When CoPd2 [C2/m, monoclinic] is calculated with r²SCAN, the mean atomic volume is 13.9 Å³/atom.
When AgGaS2 [Pna21] is calculated with HSE06, the mean atomic volume is 21.9 Å³/atom. As measured, AgGaS2 (I-42d) has a volume of 21.15 Å³/atom (diffraction).
We ran r2SCAN+rVV10 on Y4CoPd [C2/c, monoclinic] and found that its mean atomic volume is 24.7 Å³/atom.
We ran PET-OMAD-S (machine-learned potential) on SnSiGe2 [Imm2] and found that its mean atomic volume is 24.7 Å³/atom.
We ran r2SCAN+D3(BJ) on Cs4CuAg3O4 [Fmm2] and found that its mean atomic volume is 25.8 Å³/atom.
We ran r²SCAN on Zr2S [P-3m1, trigonal] and found that its mean atomic volume is 20.3 Å³/atom.
We ran PET-OMAD-S (machine-learned potential) on La2AgGa10 [C2/m, monoclinic] and found that its mean atomic volume is 20.0 Å³/atom.
When ordered PbSe0.375Te0.5S0.125 [Pm, monoclinic] is calculated with r²SCAN, the mean atomic volume is 32.2 Å³/atom.
We ran r2SCAN+SOC on TaW6 [I4/mmm, tetragonal] and found that its mean atomic volume is 16.2 Å³/atom.
When Pd4Pt4Sn [I4/mmm, tetragonal] is calculated with SevenNet-l3i5 (machine-learned potential), the mean atomic volume is 16.1 Å³/atom.
We ran GGA-PBEsol on GeCr2VS6 [R3, rhombohedral] and found that its mean atomic volume is 16.9 Å³/atom.
When HCdOF [Pmn21, orthorhombic] is calculated with HSE06, the mean atomic volume is 11.6 Å³/atom.
When InGaF6 [R-3] is calculated with HSE06, the mean atomic volume is 14.0 Å³/atom.
We ran LDA on ordered AgGa0.5Al0.5O2 [I-4, tetragonal] and found that its mean atomic volume is 12.5 Å³/atom.
We ran r²SCAN on SrCa3Ge2 [Pmc21] and found that its mean atomic volume is 29.2 Å³/atom.
We ran PET-OMat-S (machine-learned potential) on FeCoPt4Ni6 [Immm, orthorhombic] and found that its mean atomic volume is 12.6 Å³/atom.